Cu3Ti3O8 (C2/m) was studied in r²SCAN+U, where its bulk modulus B equals 158 GPa. 2H-copper aluminum oxide (P6_3/mmc) was studied in r²SCAN+U, Reuss's bound at 300 K, where its Reuss bound on the bulk modulus at T = 300 K calculated with r²SCAN+U equals 171.7 GPa. Experiment gives CuAlO2 (R-3m) a bulk modulus of 200 GPa (high-pressure X-ray diffraction). MgTi(BO3)2 (R-3) was studied in r²SCAN+U, where its shear elastic modulus equals 96 GPa and its Young's modulus of elasticity equals 239 GPa. Mg2Zr4Pt4Sn5 (R3m) was studied in DFT (r2SCAN), where its shear elastic modulus equals 55 GPa and its Young's modulus of elasticity equals 141 GPa. PtSn3O8 (Cmmm) (temperature: 300) was studied in Boltzmann equation in r²SCAN, where its Tr(κL)/3 (r2SCAN, T = 300 K) equals 37.7 W/(m·K), its lowest principal lattice thermal conductivity at 300 K from the phonon Boltzmann equation with r2SCAN force constants equals 31.57 W/(m·K), its anisotropy factor κ_lat(max)/κ_lat(min) at T = 300 K from the BTE with the r2SCAN meta-GGA equals 1.55, its mean relative spectral width of the phonon modes at 300 K from Boltzmann transport theory at the r²SCAN level equals 0.61 % and its wave-like tunneling fraction of the lattice thermal conductivity at 300 K from the Boltzmann transport equation with r2SCAN equals 0.67 %. Within DFT (r2SCAN), the (101) surface plane of Ba2YAlO5 (P2_1/m) is found to have an E_surf of 0.9 J/m^2. inverse perovskite Sc3InN was studied in DFT (r2SCAN), where its ΔEf equals -1.3 eV/atom. Tl2Zn3Te4 (Ibam) was studied in hybrid DFT (HSE06), where its computed smallest direct gap equals 0.99 eV.